- defect chalcopyrite cadmium indium telluride, after r2SCAN+rVV10 structural relaxation: r²SCAN with spin-orbit coupling theoretical energy gap 1.1 eV; vs measured: band gap 1.15 eV (293 K, indirect, unpolarized, optical absorption)
- tetragonal InBa3S4Cl (No. 140), after r2SCAN+rVV10 structural relaxation: PBEsol with ACBN0's U's theoretical energy gap 3.6 eV
- monoclinic CuBaB2O5 (No. 5): HSEsol theoretical energy gap 3.8 eV
- ThO2 (Fm-3m), on the r2SCAN structure: HSE06 with spin-orbit coupling theoretical energy gap 6.1 eV; vs measured: band gap 5.4 eV (fluorite (cubic), single crystal, spectroscopic ellipsometry)
- benitoite-type TiBaSi3O9: B3LYP theoretical energy gap 5.2 eV
- tetragonal lanthanum oxybromide (No. 129), based on the r2SCAN crystal structure: PBE0 theoretical energy gap 6.0 eV; vs measured: optical gap 5.35 eV (powder, diffuse reflectance edge)
- MnSO4 (Cmcm): HSE06+D3 (remark: D3 may have made this false) theoretical energy gap 6.1 eV
- hexagonal sodium peroxide (No. 189): r²SCAN0 theoretical energy gap 5.2 eV
- orthorhombic aluminum tungstate: r²SCAN+D4 theoretical energy gap 5.0 eV
- columbite-type nickel niobate: r²SCANh theoretical energy gap 3.8 eV; vs measured: band gap 2.2 eV (columbite-type orthorhombic)
- fergusonite lanthanum niobate (No. 15): PBE0 theoretical energy gap 6.2 eV; vs measured: band gap 4.35 eV (monoclinic fergusonite, powder, UV-vis diffuse reflectance)
- delta-cesium lead iodide (No. 62), after r2SCAN+rVV10 structural relaxation: LC-ωPBE theoretical energy gap 7.6 eV
- Os2RbO6 β-pyrochlore: r²SCAN+rVV10, corrected for spin-orbit coupling theoretical energy gap 0.0 eV; vs measured: band gap 0 eV (a metal, no gap)
- monoclinic BiVO8Se2 (No. 14): HSE06+D3 theoretical energy gap 3.6 eV
- orthorhombic tantalum nickel sulfide (No. 63): r²SCAN+rVV10 theoretical energy gap 0.0 eV; vs measured: band gap 0.27 eV (orthorhombic layered Cmcm, single crystal, infrared spectroscopy)
- perovskite holmium cobaltite: HSE06+D3 (remark: 4f levels left out) theoretical energy gap 3.2 eV